## CrB<sub>3</sub>P<sub>5</sub> in P3m1, no. 156
r2SCAN results
mean atomic volume: 12.6 Å^3/atom

## LiPrPtSn in F-43m, no. 216
HSE06 results
remark: 4f levels left out
theoretical band gap: 0.94 eV

## K2AuAlAs2 in P42/m, temperature: 300, doping: 20
r2SCAN's bands with HSE06's correction to the gap (with spin-orbit coupling) results
theoretical E<sub>g</sub> with SOC (negative values indicate band overlap): 2.00 eV

## Cs4MgBiP in R3m
PBE results
ρ: 3.51 g/cc
cohesive energy: 1.83 eV per atom

## CuVF<sub>6</sub> in P-1, no. 2
r2SCAN+U results
mean atomic volume: 12.1 Å^3/atom

## MgAg<sub>4</sub>Al<sub>3</sub> in Im-3m, no. 229
r2SCAN results
bulk modulus B<sub>0</sub>: 96 GPa

## P<sub>4</sub>O<sub>7</sub> (tetraphosphorus heptoxide) in Cc, no. 9
r2SCAN+D4 results
formation energy per atom: -1.79 eV per atom

## CsSrF3 in Pm-3m
r2SCAN results
formation energy per atom: -3.67 eV per atom

## KBiTi<sub>2</sub>O<sub>6</sub> in Pmm2, no. 25
r2SCAN+U results
mean atomic volume: 13.0 Å^3/atom

## CaB2Se4 in Cccm
DD-RSH-CAM with spin-orbit coupling results
theoretical excess of the smallest direct bandgap over the fundamental bandgap at the DD-RSH-CAM level: 0.04 eV

## Rb<sub>2</sub>SiI<sub>6</sub> in P4/mnc, no. 128
r2SCAN+rVV10 results
total magnetic moment per atom: 0.00 Bohr magnetons per atom

## KPrSiS<sub>4</sub> in P2<sub>1</sub>, no. 4
HSE06 results
remark: 4f levels left out
theoretical band gap: 3.61 eV

## Li2OsTaO6 in Pc
r2SCAN results
total magnetic moment per atom: 0.00 Bohr magnetons per atom

## Li<sub>3</sub>AuC<sub>4</sub> in I4/mmm, no. 139
r2SCAN results
total magnetic moment per atom: 0.00 Bohr magnetons per atom

## K2HgTe in Fm-3m
r2SCAN+rVV10 results
ρ: 4.90 g/cc
E<sub>compound</sub> − E<sub>competing</sub> phases: 4 meV per atom
cohesive energy: 2.17 eV per atom

## EuBe<sub>3</sub>O<sub>4</sub> in P-62c, no. 190
r2SCAN results
remark: the magnetic order is undecided
max. atomic moment: 6.77 μ_B
saturation magnetic polarisation J<sub>s</sub>: 1.01 T
energy of the lowest non-ferromagnetic order relative to the ferromagnetic state: 1 meV per magnetic atom

## Si5P4 in I-4
r2SCAN results
shear modulus: 52.1 GPa
elastic modulus: 124 GPa

## Ni3Bi2S2 in R-3m
r2SCAN results
mean atomic volume: 22.3 Å^3/atom
experiment: Ni3Bi2S2 (C2/m): volume = 18.28 Å³/atom (diffraction)

## SmCd2Ga2 in Pmma
r2SCAN results
formation energy per atom: -0.46 eV per atom

## Rb<sub>2</sub>SbBrCl<sub>4</sub> in P1, no. 1
HSE06 results
theoretical band gap: 4.12 eV

## SrCaMg2Al2 in Imm2
r2SCAN results
total magnetic moment per atom: 0.00 Bohr magnetons per atom

## PdTiF<sub>8</sub> in C2, no. 5
r2SCAN results
total magnetic moment per atom: 0.00 Bohr magnetons per atom

## Li<sub>2</sub>ZrCl<sub>6</sub> (lithium zirconium chloride) in P-31m, no. 162
the RPA on formation and cohesion (on PBEsol's orbitals) results
atomisation energy per atom within the random phase approximation (RPA): 3.69 eV per atom

## MnZrCl<sub>6</sub> in R-3, no. 148
r2SCAN+U results
ρ: 3.00 g/cc
E<sub>compound</sub> − E<sub>competing</sub> phases: 35 meV per atom

## Nb3AlC2 in P63/mmc
r2SCAN results
ρ: 6.79 g/cc
E<sub>compound</sub> − E<sub>competing</sub> phases: -1 meV per atom
cohesive energy: 6.99 eV per atom
DOS at E<sub>F</sub>: 0.24 per eV per atom

## ordered MnSe<sub>0.5</sub>S<sub>0.5</sub> in P4mm, no. 99
r2SCAN results
theoretical direct gap E<sub>g</sub>^dir: 2.26 eV

## Dy<sub>3</sub>MgRh<sub>3</sub> in R-3, no. 148
PBE results
remark: 4f moments left out
total magnetic moment per atom: 0.00 Bohr magnetons per atom

## RbOH (rubidium hydroxide) in R3m, no. 160
HSE06 results
theoretical band gap: 5.08 eV

## CrSnF<sub>4</sub> in I4/mcm, no. 140
r2SCAN+U results
remark: the magnetic order is undecided
max. atomic moment: 3.07 μ_B
saturation magnetic polarisation J<sub>s</sub>: 0.53 T
energy of the lowest non-ferromagnetic order relative to the ferromagnetic state: 0.0 meV per magnetic atom

## BeB2 in Cmcm
r2SCAN results
formation energy per atom: -0.11 eV per atom
experiment: BeB2 (phase not stated): formation enthalpy = -15.5 kcal/mol (298 K)

## Hf<sub>4</sub>CoNi in I422, no. 97
r2SCAN results
max. atomic moment: 0.82 μ_B
saturation magnetic polarisation J<sub>s</sub>: 0.12 T
magnitude of the spin polarization at the Fermi level: 28 %
energy of the lowest non-ferromagnetic order relative to the ferromagnetic state: 4 meV per magnetic atom

## monoclinic chromium(II) fluoride
PBE+U results
theoretical direct gap E<sub>g</sub>^dir: 2.98 eV